First-principles data

O₅TaV (space group No. 107) (20 GPa) was studied in PBEsol, where its a-axis lattice constant equals 5.113 Å, its unit-cell parameter c equals 7.169 Å, its mass density equals 5.527 g cm⁻³, its nearest-neighbor distance averaged over all atoms equals 1.732 Å, its shortest V–neighbor distance in the first coordination shell equals 1.619 Å and its longest V–neighbour distance in the first coordination sphere equals 1.764 Å.
CoIr₂Ru (space group No. 12) (biaxially strained by -1.6% in the (001) plane) was studied in PBE, where its a-axis lattice constant equals 8.701 Å, its length of lattice vector b equals 2.646 Å, its unit-cell parameter c equals 4.658 Å, its mass density equals 17.10 g cm⁻³, its nearest-neighbor distance averaged over all atoms equals 2.628 Å and its shortest Ir–neighbor distance in the first coordination shell equals 2.626 Å.
Within rev-vdW-DF2, AuH₄In (space group No. 65) is found to have an a-axis lattice constant of 5.618 Å, a length of lattice vector b of 6.999 Å, a unit-cell parameter c of 3.911 Å, a mass density of 6.822 g cm⁻³ and a nearest-neighbor distance averaged over all atoms of 1.695 Å.
Within PBEsol, EuHfKO₆W (space group No. 216) is found to have an a-axis lattice constant of 8.022 Å, a mass density of 8.355 g cm⁻³, a nearest-neighbor distance averaged over all atoms of 2.137 Å, a shortest Hf–neighbor distance in the first coordination shell of 2.063 Å and a longest Hf–neighbour distance in the first coordination sphere of 2.063 Å.
Within PBEsol, FeNi₃Pt₄ (space group No. 99) is found to have an a-axis lattice constant of 3.764 Å, a unit-cell parameter c of 7.343 Å, a mass density of 16.15 g cm⁻³ and a nearest-neighbor distance averaged over all atoms of 2.569 Å.
CeOS (space group No. 216) was studied in LDA, where its a-axis lattice constant equals 5.973 Å, its mass density equals 5.866 g cm⁻³ and its nearest-neighbor distance averaged over all atoms equals 2.586 Å.
Within PBE+D3(BJ), HfS₂Se₂Sn (space group No. 156) (biaxially strained by -3.6% in the (0001) plane) is found to have an a-axis lattice constant of 3.570 Å, a unit-cell parameter c of 12.10 Å, a mass density of 6.454 g cm⁻³, a nearest-neighbor distance averaged over all atoms of 2.578 Å, a shortest S–neighbor distance in the first coordination shell of 2.520 Å and a longest S–neighbour distance in the first coordination sphere of 2.558 Å.
Within PBEsol, FeGa₄O₈Zn (space group No. 216) (9 GPa) is found to have an a-axis lattice constant of 8.244 Å, a mass density of 6.261 g cm⁻³, a nearest-neighbor distance averaged over all atoms of 1.950 Å and an average Zn-site bond length (4 nearest neighbors) of 1.940 Å.
Within PBE, ordered CsCl₀.₈I₀.₂ (space group No. 123) is found to have an a-axis lattice constant of 10.22 Å, a unit-cell parameter c of 4.410 Å, a mass density of 3.366 g cm⁻³ and a nearest-neighbor distance averaged over all atoms of 3.570 Å.
Within PBEsol, Al₄CuNi₃ (space group No. 123) (uniaxial strain ε = +1.5% along [001]) is found to have an a-axis lattice constant of 4.042 Å, a unit-cell parameter c of 5.900 Å, a mass density of 5.989 g cm⁻³, a nearest-neighbor distance averaged over all atoms of 2.492 Å, a shortest Cu–neighbor distance in the first coordination shell of 2.521 Å and a longest Cu–neighbour distance in the first coordination sphere of 2.521 Å.
When CuO2Y (P63/mmc) at ambient pressure is measured, a = 3.522, c = 11.42 Å (powder). Within PBE, 2H-CuO₂Y (6 GPa) is found to have an a-axis lattice constant of 3.481 Å, a unit-cell parameter c of 11.36 Å, a mass density of 5.138 g cm⁻³, a nearest-neighbor distance averaged over all atoms of 1.924 Å, a shortest O–neighbor distance in the first coordination shell of 1.812 Å and a longest O–neighbour distance in the first coordination sphere of 1.812 Å.
PdPtNi2O4 (space group C2/m) (-2.4% biaxial strain in the (100) plane) was studied in LDA, where its a-axis lattice constant equals 12.08 Å, its length of lattice vector b equals 2.745 Å, its unit-cell parameter c equals 4.783 Å, its mass density equals 10.20 g cm⁻³, its nearest-neighbor distance averaged over all atoms equals 1.909 Å and its shortest Pd–neighbor distance in the first coordination shell equals 1.975 Å.